C₂₀H₄₆N₂O₂Zn₂ in P-1 / HSE06+D3 / theoretical lowest direct band-gap energy E_dir 5.370 eV
ordered In₀.₂₅Ga₀.₇₅P in P3m1, biaxially strained by -3% in the (10-10) plane, cell otherwise fixed / GAM / theoretical bandgap energy 1.25 eV
CSe₂ in P4₂/mnm / r²SCAN+D3(BJ) / theoretical bandgap energy 2.49 eV
C₁₈H₁₆N₄O₂ in P-1 / DD-RSH-CAM / theoretical bandgap energy 3.66 eV
Sc₃Pd₄Zn₂ in C2/m / DFT-PBEsol / θD from the mean sound velocity 286.2 K
Pt₅Ni₄Au in P4/mmm / EAM (force field) / incompressibility 209 GPa
TaMoN in P4/nmm, -2% uniaxial strain along [001] / vdW-DF3-opt2 / DOS near EF (about ±0.2 eV) 0.283 states/eV per atom
PdFe2CoNi in P4mm / hybrid DFT (HSE06) / theoretical bandgap energy 0.00 eV
C₁₂H₄N₂Se₂ in P-1 / rVV10 / heat of formation 0.22 eV per atom
CaCrF₆ in R-3m, with the lattice vectors of SrCrF₆ / mBEEF / DOS near EF (about ±0.2 eV) 0.612 states/eV per atom / spin polarisation near the Fermi level 100 % / largest atomic spin magnetic moment 2.087 μB
WCu₅ in Amm2 / DFT (r2SCAN) / a-axis lattice constant 4.254 Å / cell parameter along the b axis 2.520 Å / unit-cell parameter c 13.88 Å / ρ 11.20 g/cm^3 / mean nearest-neighbor separation 2.520 Å / minimum distance from W to its nearest neighbors 2.520 Å
SnPt₂Se₆ in C2/m, uniaxial strain ε = +0.5% along [010] / DFT (LDA) / hole conductivity effective mass (directional harmonic mean) 0.407 m_e
TiMo3Se6Te2 in Imm2 / r²SCAN+D3(BJ) / cell volume per atom 22.0 A^3/atom
NbMo3S3Se5 in P3m1, at 1 GPa / r²SCAN+D3(BJ) / theoretical bandgap energy 0.00 eV
C₈H₂₀AsLiO₄ in C2/c, pressurized to 9 GPa / rVV10 / magnetic moment 0.06 Bohr magnetons per atom
IrAg₇ in Fm-3m / DFT-PBEsol / DOS near EF (about ±0.2 eV) 0.412 states/eV per atom / polycrystalline shear modulus in the Voigt-Reuss-Hill approximation 38.98 GPa / polycrystalline Young's modulus (Hill) 107.2 GPa / c11 168.7 GPa / c12 129.4 GPa / c44 61.43 GPa
Nb2CoZn in P4/mmm / DFT (r2SCAN) / ρ 8.662 g/cm^3 / mean nearest-neighbor separation 2.677 Å / a-axis lattice constant 2.789 Å / unit-cell parameter c 7.643 Å / average nearest-neighbor distance at the 14-coordinate Nb site 2.900 Å
C₂₄H₁₆S₂ in P2₁/c / rVV10 / hole conductivity effective mass (directional harmonic mean) 2.186 m_e
ordered W₀.₂₅Mo₀.₇₅Se₂ in P-6m2, -1% (0001) biaxial strain / HSE06+D3 / cell volume per atom 19.8 A^3/atom
Al₂GaP₂As in I4mm, +0.5% (110) biaxial strain / hybrid DFT (HSE06) / DOS near EF (about ±0.2 eV) 0.315 states/eV per atom
Cd₂Mg₆S₅Te₃ in P3m1, -0.5% (0001) biaxial strain / DFT (r2SCAN) / hole conductivity effective mass (directional harmonic mean) 0.381 m_e / E(ε) − E(0) 0.422 meV per atom / mean in-plane stress σ∥ (positive = tensile) -0.442 GPa
PrVOSe₂ in C2/m, -0.5% (001) biaxial strain / hybrid DFT (HSE06) / magnetic moment 0.80 Bohr magnetons per atom
HoNi₃B₂ in P6/mmm / MACE-MPA-0 (machine-learned potential) (remark: not the ground state) / heat of formation -0.50 eV per atom
C₃₄H₂₈N₄ in C2/m, pressurized to 6 GPa / DFT (LDA) / cell volume per atom 7.2 A^3/atom [measured: C34H28N4 (C2/m) at ambient pressure: volume 10.25 Å³/atom (296 K, diffraction)]